DFT results

olivine cobalt(III) phosphate by r2SCAN meta-GGA => net magnetic moment 0.0 μB per atom
rutile (titanium dioxide), (001) biaxial strain, ε = +1.5% by DFT (PBE) (remark: without LO-TO splitting) => highest zone-center phonon frequency 750 cm⁻¹ [observed: unstrained TiO2 (rutile, P42/mnm): highest zone-centre phonon 826 cm⁻¹ (Raman-active B2g mode)]
hexagonal RbVCl$_{3}$ (P6$_{3}$/mmc), (0001) biaxial strain, ε = +1.5% by DFT (PBE) (remark: doubtful: the run may have ended in a false, metastable or unconverged electronic or spin state; without LO-TO splitting) => highest zone-center phonon frequency 263 cm⁻¹
rhombohedral CoNiSi$_{2}$P$_{2}$ (R3m) by DFT-LDA => formation energy -0.3 eV per atom
InScN2 (Pna21) by DFT (PBEsol) => density 5.271 g/cm³, mean distance to the nearest neighbour 2.107 Å, lattice constant a 6.117 Å, lattice constant b 7.052 Å, lattice constant c 5.486 Å, shortest distance from In to another atom 2.157 Å
orthorhombic zirconium germanate (Pmn2$_{1}$) by DFT (PBE) => hole mass (harmonic mean over directions) 1.866 m_e
rhombohedral Al$_{4}$HfZrC$_{5}$ (R3m) by MACE-MPA-0 (machine-learned potential) => shear modulus (Hill average) 111.8 GPa, Young's modulus (Hill average) 281.3 GPa, elastic constant C11 365.5 GPa, elastic constant C12 142.6 GPa, elastic constant C13 98.25 GPa, elastic constant C33 340.8 GPa
hcp Cd (P63/mmc), +1.5% uniaxial strain along [11-20] by PET-MAD-S 1.6 (machine-learned potential) (remark: without LO-TO splitting) => highest zone-center phonon frequency 92 cm⁻¹
trigonal In$_{6}$Ga$_{6}$TeS$_{2}$Se$_{9}$ (P31m), (0001) biaxial strain, ε = +1.2% by PBE+D3(BJ) => volume 28 Å³ per atom
MoCrO6 (Amm2) by r2SCAN meta-GGA => hole mass (harmonic mean over directions) 1.457 m_e
trigonal lanthanum lutetium oxide (P3m1) by WC (remark: doubtful) => hole mass (harmonic mean over directions) 1.105 m_e
orthorhombic PtRh$_{2}$Ni$_{3}$Al$_{6}$ (Pmm2) by SevenNet-0 (machine-learned potential) (remark: doubtful: it relaxed to a cell whose proportions differ from the given one's by over 8%) => volume 13 Å³ per atom
In2PAs (R3m), +1.5% biaxial strain in the (0001) plane by PET-OMat-S (machine-learned potential) => energy relative to the unstrained cell 4.616 meV/atom, mean in-plane stress, positive in tension 1.679 GPa
cubic V$_{4}$CN$_{3}$ (Pm-3m) by LAK => density of states within about 0.2 eV of the Fermi level 0.728 states/eV per atom
chalcopyrite ZnGeP2 (I-42d), +1.5% uniaxial strain along [001] by DFT (PBEsol) => lowest optical phonon at the zone centre (negative if imaginary) 93.45 cm⁻¹, mean electronic relative permittivity 12.32, long-wavelength refractive index (mean over directions) 3.510 [observed: unstrained ZnGeP2 (chalcopyrite, I-42d): electronic permittivity 10.07, refractive index 3.09]
tetragonal In$_{2}$ScAlO$_{6}$ (P4/mmm) by MACE-MPA-0 (machine-learned potential) => volume 12 Å³ per atom
tetragonal HfTiSi$_{2}$O$_{8}$ (I-4m2), (001) plane strained biaxially by +2.4%, remaining dimensions unchanged by DFT (PBEsol) => hole mass (harmonic mean over directions) 2.255 m_e
trigonal Sn$_{3}$S$_{4}$Se$_{2}$ (P3m1) by PBE+D3(BJ) => hole mass (harmonic mean over directions) 0.682 m_e, energy relative to the P-3m1 order with 17% unlike pairs 2.143 meV/atom
hexagonal magnesium diboride, under 9 GPa by DFT (PBE) => resistivity times mean free path, ρλ (in the basal plane) 8.250 10⁻¹⁶ Ω m², resistivity times mean free path, ρλ (along c) 9.793 10⁻¹⁶ Ω m²
SrCdO2 (strontium cadmium oxide) (R-3m, no. 166), in the SrCaO2 lattice by DFT (PBE) => shear modulus (Hill average) 19.22 GPa, Young's modulus (Hill average) 53.67 GPa, elastic constant C11 141.6 GPa, elastic constant C12 76.18 GPa, elastic constant C13 46.79 GPa
PtNiCuAl3 (P4mm) by r2SCAN meta-GGA => density of states within about 0.2 eV of the Fermi level 0.276 states/eV per atom
cubic CoPb$_{2}$TeO$_{6}$ by PET-OMat-S (machine-learned potential) (remark: not the ground state) => volume 13 Å³ per atom [observed: volume 12.82 Å³/atom (diffraction)]
MnP-type nickel monosilicide, under 2 GPa by DFT (PBE) => density of states within about 0.2 eV of the Fermi level 0.273 states/eV per atom
tetragonal Fe$_{6}$CoNi (P4/mmm) by DFT (PBE) => formation energy 0.0 eV per atom
orthorhombic sodium cobalt oxide (Pmmn), under uniaxial strain of +2% in the [001] direction by DFT (PBEsol) => net magnetic moment 0.5 μB per atom
orthorhombic Ge$_{3}$SnSe$_{2}$Te$_{2}$ (Pmmm) by DFT (PBEsol) => volume 25 Å³ per atom
monoclinic hafnium tetrachloride (P2/c) by PBE+D3(BJ) => volume 27 Å³ per atom [observed: volume 27.35 Å³/atom (diffraction)]
monoclinic TaW$_{2}$Mo (P2/m) by SevenNet-0 (machine-learned potential) => formation energy -0.2 eV per atom
HfTiO4 (Pc), -1.6% biaxial strain in the (001) plane by PET-OMat-S (machine-learned potential) => volume 11 Å³ per atom
La2Ag4SnGa (R-3m) by PW91 => density of states within about 0.2 eV of the Fermi level 0.273 states/eV per atom
rhombohedral MnZnC$_{2}$O$_{6}$ (R-3) by DFT (PBEsol) => net magnetic moment 0.5 μB per atom
monoclinic RuCd$_{2}$Al (Pm) by MACE-MPA-0 (machine-learned potential) => shear modulus (Hill average) 26.71 GPa, Young's modulus (Hill average) 69.08 GPa, Poisson's ratio (Hill average) 0.293, longitudinal speed of sound in a polycrystal 3.523 km/s, transverse speed of sound in a polycrystal 1.906 km/s, elastic Debye temperature 233.6 K